Calculated properties

AuAgV₄S₈ [Cm, No. 8] (at p = 1.5 GPa) was studied in DFT-r2SCAN, where its volume per atom equals 18.7 Å^3/atom.

Cu₃Ni₂Pt [Amm2, No. 38] was studied in PET-OMat-S (machine-learned potential), where its bulk modulus B0 equals 178 GPa.

Within rVV10, C₂₇H₂₂N₂O [P1̄, No. 2] is found to have a volume per atom of 8.9 Å^3/atom. Experimentally, it has a volume of 9.21 Å³/atom (110 K, diffraction).

Bi₄Pt₃La₃ [I4̄3d, No. 220] was studied in DFT-PBEsol, where its volume per atom equals 25.8 Å^3/atom.

Within HSE12s, NiPbO₃ [Pm3̄m, No. 221] is found to have a D(E) averaged from about 0.2 eV below to about 0.2 eV above EF of 0.455 states/eV per atom.

Within DFT-HSE06, CoNaC₄O₄ [I4̄m2, No. 119] is found to have a volume per atom of 15.7 Å^3/atom. When CoNaC4O4 (Pbcm) is measured, the volume is 17.49 Å³/atom (diffraction).

Within DFT-r2SCAN, ordered FeCoSi₀.₂₅Ge₀.₇₅ [P1̄, No. 2] is found to have a D(E) averaged from about 0.4 eV below to about 0.4 eV above EF of 0.613 states/eV per atom and a spin polarisation near the Fermi level of -47.54 %.

Within HSE06@PBE, ordered H₃In₀.₅Ga₀.₅NF₃ [Cm, No. 8] (biaxial ε∥ = +2%, (001) plane) is found to have a theoretical Eg of 6.75 eV.

Within AM05, PbHg4S5 [I-4m2] is found to have a theoretical Eg of 0.43 eV.

Mo4Ru3Co [I4/mmm] was studied in PBEsol+DMFT, where its theoretical Eg equals 0.00 eV.

Within DFT-r2SCAN, Si₃Bi₄ [P4̄3m, No. 215] is found to have a volume per atom of 31.3 Å^3/atom.

Within PET-OMAD-S (machine-learned potential), BeK₄AsP [R3m, No. 160] is found to have a Hill-averaged shear modulus GH of 6.50 GPa, an aggregate Young's modulus Y (VRH) of 17.29 GPa, a second-order elastic constant C11 of 30.28 GPa, a second-order elastic constant C12 of 11.44 GPa, a second-order elastic constant C13 of 6.85 GPa and a second-order elastic constant C33 of 42.92 GPa.

Within EV93, Sn₂MgCaP₄ [I4̄, No. 82] is found to have a hole effective mass (harmonic mean over directions) of 0.535 m_e.

Within DFT-HSE06, HfRb₄Se₄ [I4̄2m, No. 121] (biaxial ε∥ = +2.25%, (001) plane) (remark: doubtful: two programs disagree under PBEsol) is found to have a lattice parameter c of 13.79 Å and a strain perpendicular to the (001) plane of -0.936 %.

ordered SnS₀.₈Se₁.₂ [P3m1, No. 156] was studied in LC-ωPBE, where its theoretical Eg equals 5.59 eV. In the lab, SnS0.8Se1.2 (alloy, P-3m1) shows a band gap of 1.53 eV (300 K, piezoreflectance).

SnPb₂SrTe₄ [P4/mmm, No. 123] was studied in DFT-PBEsol, where its hole effective mass (harmonic mean over directions) equals 0.135 m_e.

Within TM, SnGeSe2 [C2/m] is found to have a volume per atom of 23.9 Å^3/atom.

antiperovskite SnBa₃O was studied in DFT-PBEsol, where its volume per atom equals 31.3 Å^3/atom. In the lab, SnBa3O (Pm-3m) shows a volume of 32.34 Å³/atom (diffraction).

ZrNaPO₅ [C2/c, No. 15] was studied in B1WC, where its theoretical minimum direct band gap equals 5.761 eV.

W₅Ti₂ [C2/m, No. 12] ([010] axis strained uniaxially by -1.6%) was studied in PET-OMat-S (machine-learned potential), where its volume per atom equals 16.1 Å^3/atom.

Within DFT-r2SCAN, Mo₃W₂Ta₃ [Pmmm, No. 47] (biaxial ε∥ = +2%, (001) plane) is found to have a reflectivity at 589 nm of 53.87 % and a n(193 nm) of 1.236.

Within r2SCAN+rVV10, ordered MoSSe₀.₅Te₀.₅ [P3m1, No. 156] (biaxial ε∥ = -3%, (0001) plane) is found to have a hole effective mass (harmonic mean over directions) of 1.499 m_e, an energy difference ΔE with respect to the unstrained lattice of 29.00 meV/atom and a mean in-plane stress (negative in compression) of -7.845 GPa.

Sn₃Ti₂ [Fdd2, No. 43] was studied in PET-OMat-S (machine-learned potential), where its volume per atom equals 21.8 Å^3/atom.

ordered TiIn₀.₈Ga₀.₂ [P4/mmm, No. 123] ([110] axis strained uniaxially by -1.5%) was studied in r2SCAN-L, where its D(E) averaged from about 0.2 eV below to about 0.2 eV above EF equals 0.786 states/eV per atom.

Within DFT-r2SCAN, InKI₃ [R3̄, No. 148] is found to have a second-order elastic constant C13 of 10.88 GPa, a second-order elastic constant C33 of 16.31 GPa, a second-order elastic constant C44 of 6.06 GPa, a νH of 0.348, a longitudinal wave velocity of the polycrystalline aggregate of 2.205 km/s and a vt (polycrystal) of 1.066 km/s.

Ni3Sn-type InNi₃ (at p = 8 GPa) was studied in r2SCAN+rVV10, where its net magnetic moment μ equals 0.21 Bohr magnetons per atom.

GdSH [P4/nmm, No. 129] was studied in DFT-HSE06, where its net magnetic moment μ equals 2.33 Bohr magnetons per atom.

MoTi₃C₃N [R3m, No. 160] ((101̄0)-plane biaxial strain: -2.25%, cell clamped out of plane) was studied in DFT-PBEsol, where its D(E) averaged from about 0.2 eV below to about 0.2 eV above EF equals 0.353 states/eV per atom, its energy difference ΔE with respect to the unstrained lattice equals 24.02 meV/atom and its mean in-plane stress (negative in compression) equals -18.43 GPa.

Within DFT-r2SCAN, Sr2Ni2SnSi3 [Cm] (-0.75% uniaxial strain along [100]) is found to have a volume per atom of 19.7 Å^3/atom.

Within RS-DDH, O [C2/m] is found to have a theoretical minimum direct band gap of 2.960 eV.

ordered CaCd₀.₅Zn₀.₅Se₂ [I4̄2m, No. 121] was studied in vdW-DF2, where its enthalpy of formation equals -1.27 eV per atom.

SbN9 [R-3] was studied in r2SCAN+D3(BJ), where its volume per atom equals 14.0 Å^3/atom.